DFT results

Within HSE06, the (10-10) surface of BaCu2Al (R-3m) (6.2 Å film) is found to have a calculated band gap Eg of 0.00 eV.
Within WC, ordered Ba0.5Sr0.5Si2 (#10) is found to have a calculated band gap Eg of 0.00 eV.
In the lab, TiFe2Si (full Heusler L2_1, Fm-3m) shows a band gap of 0.4 eV (film, 300 K, optical absorption). The (110) surface of TiFe2Si (Fm-3m) (4.0 Å film) was studied in BEEF-vdW (remark: doubtful), where its calculated band gap Eg equals 0.00 eV.
A thin (110)-oriented layer of silver bromide (AgBr) (about 14 Å thick, with Na for the outermost Ag) was studied in HSEsol, where its calculated band gap Eg equals 2.50 eV.
ordered Zn0.5Cd0.5S (#6) was studied in PBE0, where its calculated band gap Eg equals 3.29 eV.
AgAlSe2O8 (C2/m) was studied in r²SCAN (remark: doubtful: two programs disagree under PBEsol), where its calculated band gap Eg equals 2.20 eV.
A thin (010)-oriented layer of YPd6Zn5 (about 12 Å thick ({110} on the underlying tetragonal axes), with Li for the outermost Pd) was studied in GGA-PBEsol, where its calculated band gap Eg equals 0.00 eV.
Within HSE12s, the (0001) surface of ZrTi6Ge4 (R-3m) (14.0 Å film) is found to have a calculated band gap Eg of 0.00 eV.
In2TaNbO8 (P2) was studied in HSE06@PBE, where its calculated band gap Eg equals 5.27 eV.
Ti2PtSiGe (#26) was studied in HSE12s, where its calculated band gap Eg equals 0.00 eV.
A (0 0 1) slab of CaRhSn2 (#63) (11.2 Å film) was studied in HSE06, where its calculated band gap Eg equals 0.00 eV.
A (11-20) slab of FrOsF6 (#148) (8.1 Å film) was studied in r²SCAN, where its calculated band gap Eg equals 2.17 eV.
Experiment gives bulk TlCl (Pm-3m) a band gap of 3.2 eV (single crystal, luminescence excitation spectra). A (0 0 1) slab of thallium chloride (TlCl) (#225) (12.7 Å film) was studied in evGW0@r2SCAN, where its calculated band gap Eg equals 5.40 eV.
Within GGA-PBEsol, a (0 0 1) slab of radium telluride (RaTe) (#225) (10.7 Å film) is found to have a calculated band gap Eg of 1.73 eV.
Pd3In (#194) was studied in HSE12, where its calculated band gap Eg equals 0.00 eV.
A (1 0 0) slab of Rb2NaLaF6 (#87) (12.7 Å film) was studied in HISS, where its calculated band gap Eg equals 7.55 eV.
Cs3AuGe4 (#59) was studied in HISS, where its calculated band gap Eg equals 1.44 eV.
Within HSE06, GaAlBAs3 (#8) is found to have a calculated band gap Eg of 1.31 eV.
Sb2InSe4Cl (#2) was studied in r²SCAN, where its calculated band gap Eg equals 1.33 eV.
ordered SnSi0.5Ge0.5O3 (#12) was studied in HSE06+D3(BJ), where its calculated band gap Eg equals 0.69 eV.
Within HSE06, BaThSb2 (#166) is found to have a calculated band gap Eg of 0.21 eV.
CoPd3Zn4 (P4/mmm) was studied in GGA-PBEsol, where its calculated band gap Eg equals 0.00 eV.
Within PBE0, ThTlAuSeS2 (#63) is found to have a calculated band gap Eg of 2.73 eV.
Experiment gives Cd0.5Zn0.5S0.5Se0.5 (wurtzite, P63mc) a band gap of 2.43 eV (film, 300 K, optical transmission). Within HSE06, a (0 1 0) slab of ordered Cd0.5Zn0.5S0.5Se0.5 (#6) (10.1 Å film) is found to have a calculated band gap Eg of 2.76 eV.